Simulation summary

At the RPBE level, SrMnCoAs2 in #119 ((001) biaxial strain, ε∥ = +1.6%, ε⊥ = 0) (remark: doubtful) shows a magnetic moment of 0.3 μB/atom.

At the DFT (PBEsol) level, BaCrSb2 in #139 shows a magnetic moment of 0.0 μB/atom.

According to rev-vdW-DF2, gamma-nickel has a magnetic moment of 0.6 μB/atom. In experiments on it, the saturation moment per atom is 0.616 μB (extrapolated to 0 K).

At the revPBE level, Li2CuO2 (lithium cuprate) in #15 shows a magnetic moment of 0.0 μB/atom. In the lab, Li2CuO2 (Immm) shows a saturation moment per atom of 0.198 μB (single crystal, in a saturating field, 1.45 K, pulsed-field magnetization to 60 T).

According to PBE+U, GdV2Fe10 in #71 has a magnetic moment of 0.7 μB/atom. In the lab, GdV2Fe10 (ThMn12 type, I4/mmm) shows a saturation moment per atom of 0.687 μB (4.2 K).

According to DFT (PBE), LaGdCuO4 in #107 (under biaxial strain of -0.75% in the (001) plane) has a magnetic moment of 1.0 μB/atom.

At the DFT (PBEsol) level, RuCo in #166 (remark: doubtful) shows a magnetic moment of 0.5 μB/atom.

At the DFT (PBE) level, Mg4MnO5 in #166 (uniaxial [0001] strain of +0.8%) shows a magnetic moment of 0.5 μB/atom.

According to DFT (PBE), Ba2FeTaO6 (barium iron tantalate) in #123 (uniaxially strained by +2.4% along [100], zero transverse strain) (remark: not the ground state) has a magnetic moment of 0.4 μB/atom.

At the DFT (PBE) level, Zr10CrSb5 in #97 shows a magnetic moment of 0.1 μB/atom.

According to PBE+U, Li4FeOsO6 in C2 has a magnetic moment of 0.2 μB/atom.

According to r2SCAN+rVV10, FeRhPtAl in #47 (at 1.5 GPa) has a magnetic moment of 1.0 μB/atom.

At the revPBE level, NiPt in P-6m2 shows a magnetic moment of 0.5 μB/atom. When Ni0.5Pt0.5 (alloy, Fm-3m) is measured, the saturation moment per atom is 0.22 μB (average moment per atom).

At the DFT (r2SCAN) level, Ca2TiMnO6 in #123 (remark: not the ground state) shows a magnetic moment of 0.3 μB/atom.

At the DFT (PBE) level, SrAgFeO3 in #10 shows a magnetic moment of 0.5 μB/atom.

At the DFT (PBEsol) level, NdPd2As2 in #139 shows a magnetic moment of 0.7 μB/atom.

At the DFT (r2SCAN) level, Co4OF6 in #68 shows a magnetic moment of 0.0 μB/atom.

At the DFT (PBE) level, L10 NiFe in P4/mmm shows a magnetic moment of 1.6 μB/atom. When Fe0.5Ni0.5 (alloy, Fm-3m) is measured, the saturation moment per atom is 1.56 μB (single crystal, 300 K, disordered, volume magnetization).

At the PBE+U level, EuOsC2 in #63 shows a magnetic moment of 1.7 μB/atom.

At the DFT (PBE) level, MnFe2CoNi8 in #123 (uniaxially strained by -4.5% along [001], zero transverse strain) shows a magnetic moment of 1.3 μB/atom.

At the LDA (VWN) level, DyPtBi in #216 shows a magnetic moment of 1.6 μB/atom.

According to DFT (r2SCAN), Sr2Lu2Mn4O11 in #65 has a magnetic moment of 0.8 μB/atom.

At the DFT (PBE) level, Fe2CoNi in #10 shows a magnetic moment of 1.8 μB/atom.

At the DFT (PBE) level, Co3Pd in #164 (uniaxial [0001] strain of +3%) shows a magnetic moment of 1.3 μB/atom.